Computed values

CaFeO4Sr in No. 107
functional: r²SCAN+U
ωp: 2.50 eV
RMS Fermi velocity: 5.87 ×10⁵ m/s
ρλ: 46.9 ×10⁻¹⁶ Ω m²
smallest intraband plasma frequency: 0.80 eV
largest intraband plasma frequency: 3.01 eV
product of bulk resistivity and mean free path (ρ0λ) along the optimal axis: 32.6 ×10⁻¹⁶ Ω m²

CeIn5Ir in No. 123
functional: r2SCAN
bulk modulus: 78 GPa
experiment: bulk modulus = 87.6 GPa (tetragonal HoCoGa5 type, powder, 295 K, high-pressure x-ray diffraction)

CoNi2Pt in No. 123
functional: r2SCAN
cobalt site moment: 2.11 μ_B
nickel site moment: 0.90 μ_B
platinum site moment: 0.40 μ_B

Ba2InIr2 in No. 15
functional: r2SCAN
volume-specific absorption cross-section σ_abs/V of a small sphere in H₂O (400–700 nm): 14 μm²/μm³
volume-specific absorption cross-section σ_abs/V of a small sphere in H₂O (700–1350 nm): 4.9 μm²/μm³

La2Na3S6Ti in No. 12
functional: r2SCAN
electron effective mass me* at 15° from a: 2.1 m_0
electron mass 15° off the ab-plane normal: 3.1 m_0
conduction-band effective mass along b: 4.5 m_0

CrMn2Ru5 in No. 8
functional: r2SCAN
n(Cr 3d) per atom summed over filled states: 4.9
mean energy of the filled chromium 3d states measured from the Fermi level: -2.10 eV
n(Mn 3d) per atom summed over filled states: 5.6
mean energy of the filled manganese 3d states measured from the Fermi level: -2.82 eV
n(Ru 4d) per atom summed over filled states: 7.3
mean energy of the filled ruthenium 4d states measured from the Fermi level: -2.89 eV

Ge5Ni3Pr2 in No. 72
functional: r2SCAN
mean Pr Bader volume: 19.5 Å3
mean Ni Bader volume: 14.3 Å3
mean Ge Bader volume: 18.2 Å3

hexagonal GeSb2Te4 in R-3m
functional: r²SCAN+rVV10
energy separation between the two highest valence bands: 0.70 eV

Ga2LaPtRu in No. 129
functional: r2SCAN
optical reflectivity R at 450 nm: 48 %
optical reflectivity R at 550 nm: 58 %
optical reflectivity R at 633 nm: 57 %
optical reflectivity R at 650 nm: 58 %

PdPt9In2 in P4/mmm
functional: r2SCAN
width of the hyperbolic region: 0.00 eV
average interband dielectric loss factor ε″ over the 800–2500 nm band: 60

As3Ir4La2Sc in No. 115
functional: r2SCAN
imaginary part of the interband dielectric function at 3 eV: 18
imaginary part of the interband dielectric function at 5 eV: 11

AuHf2 in No. 139
functional: r2SCAN
imaginary part of the interband dielectric function at 0.5 eV: 33
imaginary part of the interband dielectric function at 0.75 eV: 39
imaginary part of the interband dielectric function at 1 eV: 35
imaginary part of the interband dielectric function at 1.25 eV: 25
imaginary part of the interband dielectric function at 1.5 eV: 24
imaginary part of the interband dielectric function at 2 eV: 20